Y2FeZnC (space group P4/mmm); r²SCAN; lowest optical phonon at the zone centre (negative if imaginary) 62.00 cm⁻¹
ordered Mg0.25Cd0.25Zn0.5O (space group Pmm2); B1WC; theoretical smallest direct gap 1.998 eV
Mg2AsN3 (space group Cmc2_1); r²SCAN; formation energy -0.7 eV per atom
Al2Ga3P3Se3 (space group Pm); rSCAN; energy of mixing from Ga5P3Se3 and Al5P3Se3 in the Pmm2 structure -2.909 meV/atom
ScV2Al4 (space group I4/mmm); PBEsol+DMFT; largest lasting moment of a d shell in the paramagnet 0.319 μB; largest instantaneous moment of a d shell 1.952 μB; mass enhancement of the quasiparticles 1.270
tetragonal ZrO2, [100] axis strained uniaxially by +3%; PET-MAD-S 1.6+D3(BJ) (machine-learned potential); volume 11 Å³ per atom [observed: unstrained ZrO2 (P42/nmc): volume 11.13 Å³/atom (diffraction)]
SrZrF6 (space group Fm-3m); HSE; lowest optical phonon at the zone centre (negative if imaginary) 32.79 cm⁻¹
Mg5PdAl (space group P4/mmm); r²SCAN-L; volume 20 Å³ per atom
Cu2Bi2O2SSe (space group P4mm), [001] axis strained uniaxially by -2.4%; DSH; theoretical smallest direct gap 1.562 eV [observed: unstrained BiCuOS0.5Se0.5 (alloy, P4/nmm): band gap 0.89 eV (infrared diffuse reflectance)]
MnV3Se8 (space group P-3m1); HSE (remark: doubtful: it includes the strain energy of another functional's geometry); energy of mixing from MnSe2 and VSe2 in the P-3m1 structure -5.102 meV/atom
ScFe4Au (space group F-43m); GGA-PBEsol; lowest optical phonon at the zone centre (negative if imaginary) 121.8 cm⁻¹
Ca2LaTaO6 (space group R-3); HSE; theoretical band gap 5.3 eV
Zr2Co2BiSb (space group P-4m2), 1/1 superlattice; r²SCAN; hole mass (harmonic mean over directions) 1.227 m_e
Sn2SiGe3 (space group P3m1); GGA-PBEsol; density of states within about 0.2 eV of the Fermi level 0.063 states/eV per atom
V2CGe (space group P6_3/mmc); LDA; density of states within about 0.2 eV of the Fermi level 0.636 states/eV per atom
Mg2Zn5S7 (space group R3m); GGA-PBEsol; volume 20 Å³ per atom